First-principles data

We ran PBE+U on cubic CaVO3 (space group Pm-3m) (at 3 GPa) (remark: doubtful) and found that its magnetic moment is 0.20 μ_B/atom. We ran MACE-MPA-0 (machine-learned potential) on InYCa<sub>2</sub>Se<sub>5</sub> (space group Cmc2<sub>1</sub>, no. 36) and found that its wavenumber of the lowest-lying optical phonon at the Brillouin zone centre (negative if imaginary) is 33.64 1/cm. We ran PBEsol+D3(BJ) on Al<sub>4</sub>PAs<sub>2</sub>Sb (space group Amm2, no. 38) and found that its E<sub>form</sub> is -0.28 eV/atom. We ran GGA-PBEsol on Mg<sub>4</sub>NAsCl<sub>2</sub> (space group I-4m2, no. 119) and found that its volume is 17.6 A^3/atom. When Au2PdPbO4 (space group I-4m2) is calculated with SevenNet-0 (machine-learned potential) (remark: without LO-TO splitting), the ω<sub>max</sub>(Γ) is 449 1/cm. We ran r²SCAN on LaB<sub>6</sub> (space group Pm-3m, no. 221) and found that its K<sub>0</sub> is 180 GPa. In the lab, it shows a bulk modulus of 170 GPa (200 K, from elastic constants). When Ga<sub>2</sub>SrSe<sub>4</sub> (space group Cccm, no. 66) (-1.2% equibiaxial strain in (010)) is calculated with DFT-LDA (remark: doubtful), the hole effective mass m<sub>h</sub>* harmonically averaged over directions is 0.673 m_0. When CeMg2Si2-type Pd<sub>2</sub>BaAs<sub>2</sub> is calculated with SCAN, the computed band gap is 0.00 eV. In experiments on it, the band gap is 0 eV (a metal, no gap). We ran PET-OMAD-S (machine-learned potential) on Sn2GeSi (space group P-4m2) (+0.5% uniaxial strain along [110]) and found that its volume is 27.8 A^3/atom. We ran PET-OMAD-S (machine-learned potential) on hexagonal MgCsCl<sub>3</sub> (-3% equibiaxial strain in (0001)) (remark: without LO-TO splitting) and found that its ω<sub>max</sub>(Γ) is 384 1/cm. We ran r²SCAN on AlScLa<sub>2</sub>O<sub>6</sub> (space group P4/mmm, no. 123) and found that its computed band gap is 3.31 eV. When FeCo2Ni (space group Pmm2) is calculated with GGA-PBEsol (remark: doubtful: it includes the strain energy of another functional's geometry), the E<sub>form</sub> is 0.01 eV/atom. We ran DFT-LDA on PdNi<sub>2</sub>Co (space group P2/m, no. 10) and found that its E<sub>form</sub> is 0.10 eV/atom. We ran HSE on HfZr<sub>4</sub>S<sub>10</sub> (space group Immm, no. 71) and found that its computed band gap is 0.53 eV. We ran SCAN on HfVNb2N4 (space group Pmm2) and found that its DOS near E<sub>F</sub> (about ±0.2 eV) is 0.433 states/eV per atom. We ran SevenNet-l3i5 (machine-learned potential) on Cu2ScN2I (space group I-4m2) and found that its E<sub>form</sub> is -0.25 eV/atom. When SnSi<sub>4</sub>Ge<sub>5</sub> (space group I-4m2, no. 119) (+3% equibiaxial strain in (001)) is calculated with PET-OMAD-S (machine-learned potential), the volume is 23.2 A^3/atom. When Al<sub>2</sub>PAs (space group P3m1, no. 156) (+1.2% equibiaxial strain in (0001)) is calculated with GGA-PBE, the a-axis length is 4.011 angstrom, the cell parameter along the c axis is 6.478 angstrom, the theoretical density is 2.941 g/cm^3, the mean nearest-neighbor separation is 2.423 angstrom, the distance from aluminum to the closest atom in its first coordination shell is 2.396 angstrom and the distance from Al to its farthest first-shell neighbor is 2.489 angstrom. We ran AM05 on CdHgS2 (space group R3m) and found that its volume is 25.0 A^3/atom. We ran GW (G0W0 from PBE) on In2PAs (space group P-4m2) and found that its computed direct gap E<sub>g</sub>,dir is 0.743 eV. We ran PET-OMat-S (machine-learned potential) on PtGe<sub>2</sub>Te<sub>3</sub> (space group Immm, no. 71) (remark: without LO-TO splitting) and found that its ω<sub>max</sub>(Γ) is 135 1/cm. When zinc-blende ZnS is calculated with MACE-MPA-0 (machine-learned potential), the energy relative to the R3m phase is -3.02 meV per atom. When W<sub>2</sub>C (space group Pbcn, no. 60) (-2.4% equibiaxial strain in (001)) is calculated with MACE-MPA-0 (machine-learned potential), the volume is 12.4 A^3/atom. When CuSr<sub>2</sub>O<sub>3</sub> (space group Immm, no. 71) is calculated with GGA-PBE, the volume is 15.0 A^3/atom. Measurements on it find a volume of 14.54 Å³/atom (diffraction). When Ru<sub>2</sub>TaTi (space group P4/mmm, no. 123) is calculated with r2SCAN+SOC, the DOS near E<sub>F</sub> (about ±0.2 eV) is 0.700 states/eV per atom and the Fermi velocity averaged over the Fermi surface is 3.494 10⁵ m/s. We ran r²SCAN on BaSrTi2O6 (space group P4mm) and found that its a-axis length is 3.950 angstrom, its cell parameter along the c axis is 7.978 angstrom, its theoretical density is 5.560 g/cm^3 and its mean nearest-neighbor separation is 2.092 angstrom. We ran r²SCAN on SrAu2 (space group P6/mmm) (-0.5% biaxial strain in the (0001) plane) and found that its DOS near E<sub>F</sub> (about ±0.2 eV) is 0.306 states/eV per atom, its Fermi velocity averaged over the Fermi surface is 8.415 10⁵ m/s, its E(ε) − E(0) is 0.667 meV per atom and its avg. in-plane stress (+ = tension) is -0.837 GPa. We ran DFT-LDA on AlGaBN<sub>3</sub> (space group Cm, no. 8) and found that its conduction-band effective mass is 0.62 m_0. We ran SevenNet-l3i5 (machine-learned potential) on Al<sub>5</sub>Cu<sub>3</sub>Ni<sub>2</sub> (space group P4/mmm, no. 123) (remark: doubtful: it relaxed to a cell whose proportions differ from the given one's by over 8%) and found that its E<sub>form</sub> is -0.41 eV/atom. When WMo2ReSe8 (space group Pmm2) is calculated with GFN1-xTB (tight binding) (remark: doubtful: it relaxed to a cell whose proportions differ from the given one's by over 8%), the volume is 19.3 A^3/atom. When AlGa<sub>3</sub>N<sub>4</sub> (space group P3m1, no. 156) (+1% biaxial (10-10) strain at constant perpendicular cell length) is calculated with BLYP+D3, the conduction-band effective mass is 0.20 m_0. We ran vdW-DF2 on α-PbO (space group P4/nmm, no. 129) and found that its volume is 24.2 A^3/atom. In experiments on it, the volume is 19.67 Å³/atom (182 K, diffraction).